cubic MnSe2 [Pa-3, No. 205]
functional: GGA-PBEsol
remark: not the ground state
mean density of states in a window of roughly ±0.4 eV centred on EF: 0.735 states/eV per atom
spin polarization ratio near the Fermi energy: -86.81 %
maximum local spin moment: 1.113 μ_B
measured: MnSe2 (cubic, Pa-3): ordered moment 5 μB (for Mn, 4.2 K)

SrHfC4 [C2/m]
functional: GGA-PBEsol
V/N: 13.4 Å³ per atom

monoclinic Nb2VRe [P2/m, No. 10], +1% uniaxial strain along [010]
functional: GGA-PBEsol
remark: without LO-TO splitting
highest phonon wavenumber at q = 0 (without LO–TO splitting): 284 cm-1

tetragonal MnFePtCo [P4mm, No. 99], -1.2% biaxial strain in the (100) plane
functional: GGA-PBEsol
remark: doubtful
magnetic moment: 0.00 μB per atom

GaTe [R3m]
functional: MS2
remark: doubtful: the gap is so narrow that the bands may be inverted
hole conductivity effective mass (directional harmonic mean): 0.175 m_0
measured: GaTe (C2/m): hole mass 0.6 m_e (single crystal, density-of-states mass from a fit to Hall data)

Mn5NiSnGe [Amm2], -1.5% uniaxial strain along [001]
functional: LDA
magnetic moment: 1.04 μB per atom

PtNi3 [Pmmm], +0.8% uniaxial strain along [010]
functional: LDA
magnetic moment: 0.54 μB per atom
measured: unstrained Ni0.75Pt0.25 (alloy): saturation moment per atom 0.44 μB

rock-salt LiCl [Fm-3m]
functional: SCAN
V/N: 16.7 Å³ per atom
measured: volume 17.00 Å³/atom (diffraction)

orthorhombic HfTa2ZrSi4 [Pmm2, No. 25], +1% biaxial strain in the (001) plane
functional: PET-OMat-S (machine-learned potential)
V/N: 17.1 Å³ per atom

tetragonal LiOH [P4/nmm, No. 129], -1% biaxial strain in the (001) plane
functional: PBE+D3(BJ)
V/N: 8.2 Å³ per atom
measured: unstrained LiOH (P4/nmm): volume 9.08 Å³/atom (diffraction)

rhombohedral InGa2N3 [R3, No. 146], +2.4% biaxial strain in the (0001) plane
functional: SevenNet-0 (machine-learned potential)
V/N: 13.5 Å³ per atom

orthorhombic HfZrTaNb2N5 [Imm2, No. 44]
functional: GGA-PBE
mean density of states in a window of roughly ±0.2 eV centred on EF: 0.391 states/eV per atom

trigonal Au2AgIn2 [P3m1, No. 156], +1.5% biaxial strain in the (0001) plane
functional: PBE+D3(BJ)
remark: doubtful
mean density of states in a window of roughly ±0.2 eV centred on EF: 0.348 states/eV per atom

cubic CoAl [Pm-3m, No. 221], on the lattice of IrAl
functional: GGA-PBEsol
mean nearest-neighbour (NN) spacing: 2.590 Å
avg. NN distance at the Co site (8 neighbors): 2.590 Å

tetragonal RuNi3Si8 [P4/mmm, No. 123]
functional: MACE-MPA-0 (machine-learned potential)
C44: 58.77 GPa

In3GaN4 [Pm]
functional: LDA
V/N: 14.2 Å³ per atom

trigonal HgZnSe2 [P3m1, No. 156], +0.5% biaxial strain in the (0001) plane
functional: r²SCAN
remark: doubtful: the gap is so narrow that the bands may be crossed or inverted
theoretical min. direct gap: 0.097 eV

tetragonal BaSr2PAs [P4mm, No. 99]
functional: GGA-PBE
hole conductivity effective mass (directional harmonic mean): 3.033 m_0

orthorhombic MoCr2Si6 [C222, No. 21]
functional: optB86b-vdW
theoretical band gap: 0.24 eV

tetragonal Ba2TiTaO6 [P4/mmm, No. 123], -3% biaxial strain in the (110) plane, other dimensions held
functional: GGA-PBE
mean density of states in a window of roughly ±0.2 eV centred on EF: 0.223 states/eV per atom
strain-induced change in total energy: 33.56 meV atom⁻¹
avg. in-plane stress (+ = tension): -14.28 GPa

beta-NiAl, -1.6% uniaxial strain along [001]
functional: GGA-PBE
remark: without LO-TO splitting
highest phonon wavenumber at q = 0 (without LO–TO splitting): 292 cm-1

monoclinic Sn2Si3C5 [Cm, No. 8], +2.4% uniaxial strain along [010], other dimensions held
functional: GGA-PBE
mean nearest-neighbour (NN) spacing: 1.962 Å
shortest C–X distance (X in the first shell): 1.880 Å
longest C–neighbour distance in the first coordination sphere: 2.211 Å

trigonal TaPb2CGe2 [P3m1, No. 156]
functional: GGA-PBEsol
crystallographic density Dx: 9.322 g/cm3
mean nearest-neighbour (NN) spacing: 2.387 Å
cell parameter a: 3.552 Å
cell parameter along the c axis: 12.27 Å
average Pb-site bond length (first coordination sphere): 2.251 Å

L12 ScIn3
functional: GGA-PBE
E_f: -0.30 eV atom⁻¹